First-principles data

We ran DFT (PBE) on a two-dimensional crystal of InSe and found that its lattice constant a is 4.091 Å, its mean distance to the nearest neighbour is 2.683 Å, its height between the outermost atoms is 5.376 Å, its shortest distance from In to its first shell of neighbours is 2.683 Å and its longest distance from In to its first shell of neighbours is 2.829 Å.
When RbAu (Pm-3m) ((001) biaxial strain, ε = +2.25%) is calculated with r2SCAN meta-GGA, the calculated smallest direct gap is 2.186 eV.
We ran DFT (PBE) on WNb2Mo3Co7 (R3m) (remark: doubtful) and found that its volume is 13 Å³ per atom.
When half-Heusler MnPdSb (FM) is calculated with DFT (PBE), the density of states within about 0.4 eV of the Fermi level is 0.306 states/eV per atom, the spin polarisation near the Fermi level is 47.48 % and the largest spin moment on one atom is 3.936 μB. Experimentally, MnPdSb (F-43m) has an ordered moment of 3.95 μB (for Mn, XMCD sum rules).
When HfSSe (P3m1) is calculated with PBE+D3(BJ), the lattice constant a is 3.660 Å, the lattice constant c is 5.913 Å, the density is 7.009 g/cm³, the mean distance to the nearest neighbour is 2.583 Å, the shortest distance from Hf to its first shell of neighbours is 2.540 Å and the longest distance from Hf to its first shell of neighbours is 2.671 Å.
When TaNbAs2 (R-3m) is calculated with PET-OMAD-S (machine-learned potential), the elastic constant C44 is 84.82 GPa, the Poisson's ratio (Hill average) is 0.392, the longitudinal speed of sound in a polycrystal is 4.606 km/s, the transverse speed of sound in a polycrystal is 1.945 km/s and the elastic Debye temperature is 250.7 K.
We ran vdW-DF-cx on alpha-PbF2 (Pnma) (+3.6% biaxial strain in the (001) plane, other dimensions held) and found that its mean electron effective mass is 0.87 electron masses.
We ran DFT (PBEsol) on zinc-blende GaSb (F-43m) (biaxially strained by +3% in the (001) plane, cell otherwise fixed) (remark: without LO-TO splitting) and found that its highest zone-center phonon frequency is 205 cm⁻¹. Experimentally, GaSb (F-43m) has a highest zone-centre phonon of 226 cm⁻¹ (by Raman scattering, on a bulk sample).
We ran MS2 on HfSe2 (P42/nmc) (P = 2 GPa) and found that its calculated smallest direct gap is 0.249 eV. Experiment gives HfSe2 (1T, P-3m1) at ambient pressure a smallest direct gap of 2.02 eV (reflectivity).
We ran DFT (PBEsol) on a two-dimensional crystal of MoSTe (under an in-plane biaxial strain of +3%) (remark: without LO-TO splitting) and found that its highest zone-center phonon frequency is 402 cm⁻¹.
When YScInN3 (Imm2) is calculated with DFT (PBEsol), the lattice constant a is 3.310 Å, the lattice constant b is 4.694 Å, the lattice constant c is 9.823 Å, the density is 6.325 g/cm³, the mean distance to the nearest neighbour is 2.286 Å and the shortest distance from N to its first shell of neighbours is 2.245 Å.
We ran SCAN on TaTi2C3 (Immm) and found that its density of states within about 0.2 eV of the Fermi level is 0.250 states/eV per atom.